Computed values

LaEuMg in I4mm, tetragonal
functional: PBE
incompressibility: 25 GPa

Sr2Cu3O4Cl2 in I4/mmm, tetragonal
functional: r²SCAN+rVV10
incompressibility: 67 GPa

CeMgF6 in P21/c, monoclinic
functional: r²SCAN+U
incompressibility: 8 GPa

HfPdGa in P-6m2, hexagonal
functional: PBE
incompressibility: 135 GPa

alpha-MoB2
functional: r2SCAN
incompressibility: 314 GPa
measured: bulk modulus = 317 GPa (powder, synchrotron XRD in a diamond anvil cell to 32.1 GPa)

V2BeB2 in Immm, orthorhombic
functional: r2SCAN
incompressibility: 252 GPa

Ag3Tl3P2 in R-3m
functional: r²SCAN+rVV10
incompressibility: 41 GPa

Lu4Zn15 in Pmmm, orthorhombic
functional: r2SCAN
incompressibility: 87 GPa

Li2MgGe in F-43m, cubic
functional: r2SCAN
incompressibility: 45 GPa

Zr4W3 in P6/mmm, hexagonal
functional: PBE
incompressibility: 157 GPa

Hf2Rh2In in P4/mbm, tetragonal
functional: r2SCAN
incompressibility: 160 GPa

MnFeCoB in F-43m, cubic
functional: r2SCAN
incompressibility: 241 GPa